First-principles data

* TiMoCo2Si2 (Pmc21): PBEsol unit-cell edge length a 3.589 Å, length of lattice vector b 6.866 Å, c 6.030 Å, mass density 7.104 g/cm³, mean nearest-neighbour distance 2.345 Å, shortest interatomic contact 2.231 Å
* SrSc2HfGe2 (I4mm), (100)-oriented surface, d_slab = 6.3 Å: PBE mean nearest-neighbour distance 2.877 Å, z_max − z_min of the slab's atomic positions 5.038 Å, shortest interatomic contact 2.760 Å
* GeSi5 (P3m1): HSE06@PBE calculated band-gap energy 1.12 eV
* trigonal Te, (0001)-oriented surface, d_slab = 11.9 Å: PBE (remark: doubtful: the gap is so narrow that the bands may be crossed or inverted) calculated direct gap E_g,dir 0.541 eV; vs measured: bulk Te (P3121): band gap = 0.33 eV
* rhombohedral Sb2Te3 (R-3m), I substituting for Te (3-fold site), 1 in 21: LDA (remark: doubtful) substitutional energy -0.41 eV
* TiGeN2O (Cc): PBE (remark: doubtful) average electron effective mass 2.00 m_0
* HfZrS2Se2 (P-3m1): LDA calculated E_gap (HOMO-LUMO) 0.126 eV
* α-TiNBr (Pmmn), sheet, 2 layers: LDA CBM depth below vacuum 5.91 eV